DFT results

Within PBEsol, antifluorite dilithium sulfide [Fm3̄m, #225] is found to have an average volume per atom of 15.1 Å³/atom. As measured, it has a volume of 15.62 Å³/atom (diffraction).
Within PET-OMat-S (machine-learned potential), monoclinic Mg₃Zn₅SSe₇ [Pm, #6] (-1.5% biaxial strain in the (010) plane) is found to have an average volume per atom of 23.9 Å³/atom.
rhombohedral TiNb₄C₂N₃ [R3̄m, #166] (at 5 GPa) was studied in vdW-DF-cx, where its average volume per atom equals 10.5 Å³/atom.
hexagonal MgCd₂S₃ [P6₃mc, #186] (-2% biaxial strain in the (10-10) plane) was studied in r2SCAN, where its average volume per atom equals 24.1 Å³/atom.
monoclinic potassium trifluorochromate(II) (-2.4% biaxial strain in the (001) plane) was studied in PBE, where its average volume per atom equals 14.9 Å³/atom. Experimentally, unstrained KCrF3 (C2/m) has a volume of 14.55 Å³/atom (diffraction).
Within PBEsol, tetragonal Na₂Zn₂CSe [P4mm, #99] (-1.2% uniaxial strain along [001]) is found to have an average volume per atom of 17.0 Å³/atom.
Within MACE-MPA-0 (machine-learned potential), monoclinic MgCd₂Zn₂O₅ [C2/m, #12] (-2.25% uniaxial strain along [100]) is found to have an average volume per atom of 11.4 Å³/atom.
anatase-type zirconium oxide was studied in MACE-MPA-0 (machine-learned potential), where its average volume per atom equals 15.0 Å³/atom. Experiment gives ZrO2 (P21/c) a volume of 11.74 Å³/atom (diffraction).
Within PBE, tetragonal RhCoAl₂ [P4/mmm, #123] (-1.5% uniaxial strain along [100]) is found to have an average volume per atom of 12.6 Å³/atom.
Within SevenNet-l3i5 (machine-learned potential), rock-salt zirconium(III) nitride [Fm3̄m, #225] (-2.4% uniaxial strain along [110]) is found to have an average volume per atom of 12.2 Å³/atom. Measurements on unstrained ZrN (Fm-3m) find a volume of 11.99 Å³/atom (diffraction).
wurtzite aluminum monophosphide [P6₃mc, #186] was studied in PBE+D3(BJ), where its average volume per atom equals 20.3 Å³/atom.
trigonal ZrTaCN [P3m1, #156] (-1% biaxial strain in the (0001) plane) was studied in PBE, where its average volume per atom equals 11.5 Å³/atom.
Within PBE, rhombohedral AuGaTe₂ [R3̄m, #166] (at 1 GPa) is found to have an average volume per atom of 24.6 Å³/atom.
Within PET-OMat-S (machine-learned potential), Mg2SSe [Ima2] is found to have an average volume per atom of 25.0 Å³/atom.
rhombohedral Y₄AgHg₂Ga [R3̄m, #166] was studied in PBEsol, where its average volume per atom equals 23.7 Å³/atom.
RuO2 [Fm-3m] (at 6 GPa) was studied in PBE, where its average volume per atom equals 9.2 Å³/atom. Experiment gives RuO2 (P42/mnm) at ambient pressure a volume of 10.46 Å³/atom (diffraction).
Within PBEsol, orthorhombic Cd₂SSe [Pmn2₁, #31] is found to have an average volume per atom of 26.5 Å³/atom.
Within PET-MAD-S 1.6 (machine-learned potential), CuAu-ordered Ga2AsSb [P-4m2] is found to have an average volume per atom of 25.8 Å³/atom.
delta3-molybdenum mononitride was studied in PET-OMat-S (machine-learned potential), where its average volume per atom equals 10.1 Å³/atom. Experiment gives it a volume of 10.01 Å³/atom (diffraction).
rutile tin(IV) oxide was studied in PBEsol, where its average volume per atom equals 12.1 Å³/atom. As measured, SnO2 (P42/mnm) has a volume of 11.91 Å³/atom (diffraction).
Within PBEsol, trigonal LiAg₂H₆ [P321, #150] (+1.5% biaxial strain in the (10-10) plane) is found to have an average volume per atom of 9.1 Å³/atom.
Within MACE-MPA-0 (machine-learned potential), orthorhombic NiCu₃ [Pmmm, #47] (-2.4% biaxial strain in the (001) plane) is found to have an average volume per atom of 11.4 Å³/atom.
rock-salt lead monoselenide (-1.6% biaxial strain in the (001) plane) was studied in PW91, where its average volume per atom equals 29.0 Å³/atom. When unstrained PbSe (Fm-3m) is measured, the volume is 28.67 Å³/atom (298 K, diffraction).
Within PBEsol, Si3GeSn2 [Imm2] is found to have an average volume per atom of 24.9 Å³/atom.
Within PBE, Cd3Mg5S8 [P3m1] is found to have an average volume per atom of 24.4 Å³/atom.
SnSi4C5 [P3m1] (+0.5% biaxial strain in the (11-20) plane) was studied in PBE, where its average volume per atom equals 11.7 Å³/atom.
Within MACE-MPA-0 (machine-learned potential), half-Heusler titanium cobalt antimonide [F4̄3m, #216] (at 4 GPa) is found to have an average volume per atom of 16.6 Å³/atom.
trigonal MnCo₂ [P3̄m1, #164] was studied in LDA, where its average volume per atom equals 9.7 Å³/atom.
Within PBE, GeSi3O8 [P-4m2] (at 3 GPa) is found to have an average volume per atom of 17.8 Å³/atom.
Within MACE-MPA-0 (machine-learned potential), CdInGaO4 [Imma] is found to have an average volume per atom of 13.1 Å³/atom.
Within PBEsol, hexagonal Ta₂CO [P6̄m2, #187] (at 15 GPa) is found to have an average volume per atom of 10.6 Å³/atom.
orthorhombic Cd₃MnS₄ [Pmm2, #25] was studied in r2SCAN, where its average volume per atom equals 24.4 Å³/atom.